Calculated properties

According to PET-MAD-S 1.6 (machine-learned potential), Fr3YLu2S6 [C2/m] (at 1 GPa) has a V/N of 28.6 Å³/atom.
According to SevenNet-0 (machine-learned potential), Bi2Cd4O [#139] (remark: doubtful: it relaxed to a cell whose proportions differ from the given one's by over 8%; without LO-TO splitting) has an ω_max(Γ) of 324 cm^-1.
According to vdW-DF-C09, BiO3V [#161] has a DOS within ~0.2 eV of E_F of 0.654 states/eV per atom, a spin polarisation in the vicinity of the Fermi level of 99.99 % and a maximum site-projected spin moment of 1.797 μB.
At the r2SCAN meta-GGA level, TaW2Cu [Fm-3m] shows a V/N of 15.5 Å³/atom.
According to r2SCAN meta-GGA, GeSn [#38] has a largest Sn–ligand distance in the first coordination shell of 3.508 angstrom.
At the DFT (PBEsol) level, Au4Ti [#62] shows a V/N of 16.6 Å³/atom.
At the DFT (PBEsol) level, CoNi2Sn3 [#164] shows a minimum optical phonon frequency ω_min at the Γ point (imaginary modes negative) of 56.67 cm^-1.
According to DFT-LDA, Rb2CuCrCl6 [P-3m1] (spins 120° spiral) has a maximum site-projected spin moment of 2.534 μB and a magnetic energy difference ΔE vs. the FM-start calculation of -3.114 meV per Cr atom.
In experiments on LaGaO3 (Pnma), the band gap is 4.4 eV. At the DFT (PBEsol) level, rhombohedral LaGaO3 [R-3c] shows a calculated direct gap E_g,dir of 3.828 eV.
At the rVV10 level, Nb3SSe7Ti [#156] shows a DOS within ~0.4 eV of E_F of 0.536 states/eV per atom.
At the HSE06 hybrid DFT level, BaBiMgO6Ta [#216] shows a theoretical density of 8.353 g/cm³, a mean NN distance of 2.151 angstrom, a unit-cell edge length a of 8.015 angstrom and an average distance from the Bi site to its 12 nearest neighbors of 2.834 angstrom.
According to r2SCAN meta-GGA, Al3Co2Ni3 [#6] has a theoretical density of 6.705 g/cm³, a mean NN distance of 2.403 angstrom, a unit-cell edge length a of 4.927 angstrom, a b-axis length of 3.821 angstrom, a c-axis lattice parameter of 5.329 angstrom and a lattice angle β of the conventional cell of 112.2 °.
At the DFT (PBEsol) level, Sr4CuAuSb2 [P4/mmm] shows an incompressibility of 41 GPa.
According to r2SCAN+D3(BJ), Zr3S2Se2Te2 [P-3m1] (P-3m1 order with 17% unlike pairs) has a DOS within ~0.4 eV of E_F of 0.239 states/eV per atom and an energy difference ΔE with respect to the P3m1 arrangement having 33% dissimilar-atom pairs of 1.717 meV per atom.
According to r2SCAN meta-GGA, Cs2Sb2Se3Te [#1] has a V/N of 43.0 Å³/atom.
At the r2SCAN meta-GGA level, SrCaFeN2 [C2/m] (-0.75% uniaxial strain along [100]) shows a net magnetic moment μ of 0.00 μB/atom.